## BaCaSr4In2O2 (I4/mmm)
DFT-r2SCAN results
V/N: 28.0 Å³ per atom

## HgSiSe (Pmn21)
SevenNet-0+D3(BJ) (machine-learned potential) results
remark: doubtful: it relaxed to a cell whose proportions differ from the given one's by over 8%
V/N: 21.8 Å³ per atom

## RbPt2Se3 (R-3m)
DFT-r2SCAN results
V/N: 27.1 Å³ per atom

## hexagonal BN, uniaxial strain ∥ [1-100]: +1.5%
rVV10 results
V/N: 9.2 Å³ per atom
experiment: unstrained BN (P63/mmc): volume 9.04 Å³/atom (diffraction)

## In2GaAsSb2 (Cm)
PET-OMat-S (machine-learned potential) results
V/N: 25.2 Å³ per atom

## W4Rh (I4/m)
rev-vdW-DF2 results
V/N: 15.6 Å³ per atom

## AlInGaBSb3As (Pm)
DFT-PBEsol results
V/N: 25.5 Å³ per atom

## Ga4NAs3 (Cm)
r2SCAN+D4 results
V/N: 19.2 Å³ per atom

## BaSi (Imma)
PET-OMat-S (machine-learned potential) results
V/N: 29.9 Å³ per atom
experiment: BaSi (Cmcm): volume 30.97 Å³/atom (diffraction)

## Hg6S5Se (R3m)
PET-OMAD-S (machine-learned potential) results
V/N: 25.9 Å³ per atom

## TlInBi2O8 (C2/m)
DFT-r2SCAN results
V/N: 15.9 Å³ per atom

## InAl3N4 (P3m1)
PET-MAD-S 1.6+D3(BJ) (machine-learned potential) results
V/N: 11.5 Å³ per atom